First-principles data

formula & symmetry & system & theory & remark & computed band gap [eV] & expt. \\
\hline
ZnP2 & Pna21, #33 & (010) slab, 7.6 Å film & HSE & - & 0.00 & bulk ZnP2 (P43212): band gap 2.1 eV (single crystal, indirect gap) \\
HfCrP & - & (001) surface slab, about 8 Å thick, with Fe for the outermost Hf & PBEsol+DMFT & - & 0.00 & - \\
BaAgGaGe2 & I-4m2, #119 & - & r²SCAN & - & 0.00 & - \\
VMo & Pmmn, #59 & (100) slab, 9.2 Å film & HISS & - & 0.00 & - \\
MgLaNiAl & Cmc21 & - & HSE & - & 0.00 & - \\
NbMo2 & P-3m1 & (10-10) surface, 11.6 Å film & LDA & - & 0.00 & - \\
Sc4FeTe & C2/c, #15 & - & optB88-vdW & - & 0.00 & - \\
ordered SrSi0.75Ge0.25F & Pm, #6 & - & HSEsol & - & 0.89 & - \\
Rh2NiZn3 & P-3m1, #164 & (10-10) slab, 7.2 Å film & HSE & - & 0.00 & - \\
Tl2ZnSiTe4 & I-42m, #121 & (100) slab, 4.2 Å film & HSE & - & 1.23 & - \\
ordered Ga0.4Al0.6As & Cm, #8 & - & r2SCAN+D3(BJ) & - & 1.77 & - \\
ordered In0.2Ga0.4Al0.4N & I4mm, #107 & - & HSE12 & - & 2.01 & - \\
Mg8Au3Bi2 & Cmmm, #65 & - & HSE & - & 0.00 & - \\
Zn3SeTe2 & Cc & (010) surface, 12.6 Å film & GAM & - & 1.61 & - \\
HfAu5 & C2/m, #12 & (100) slab, 17.6 Å film & HSE12s & - & 0.00 & - \\
Pt5NiGeSi2 & Amm2, #38 & - & HSE & - & 0.00 & - \\
HfAg3 & P4/nmm, #129 & (100) slab, 6.4 Å film & GGA-PBEsol & - & 0.00 & - \\
Zr2Al3 & P4/m, #83 & (110) slab, 18.7 Å film & HSE12s & - & 0.00 & - \\
W4Rh5Zn & P4/mmm & (101) surface, 10.9 Å film & HSEsol & - & 0.00 & - \\
RaPo3 & P4/mbm, #127 & (100) slab, 8.2 Å film & GGA-PBEsol & - & 0.80 & - \\
AgAuInBSe4 & I-4 & - & GGA-PBEsol & doubtful: the gap is so narrow that the bands may be crossed or inverted & 0.03 & - \\
Hf4TiN4 & I4/m, #87 & (001) slab, 4.5 Å film & WC & - & 0.00 & - \\
ordered Sr0.5Ca2.5Zn2Ga & P3m1, #156 & - & AM05 & - & 0.00 & - \\
Mg2SeIBr & C2/m & - & LDA & - & 2.72 & - \\
MnCu2Ga & Fm-3m, #225 & (110) slab, 8.3 Å film & HSE & - & 0.00 & - \\
Fe4Pt5 & I4/mmm & - & HISS & - & 0.00 & - \\
Zr2TiRuN4 & P21/m, #11 & (100) slab, 10.2 Å film & HSE & - & 0.00 & - \\
Nb3Se2 & I4/mmm, #139 & free-standing 2D crystal, 2 layers & HSE06+D3(BJ) & - & 0.00 & - \\
Sc4S & R-3m, #166 & (10-11) slab, 8.8 Å film & HSE12s & - & 0.00 & - \\
Cu8Zn2GaGe & P-1, #2 & - & r²SCAN & - & 0.00 & - \\
Mg2YPd & Cmcm, #63 & (001) slab, 12.4 Å film & HSE & - & 0.00 & - \\
Ni2V2O7 & C2/m, #12 & - & r²SCAN & - & 1.48 & - \\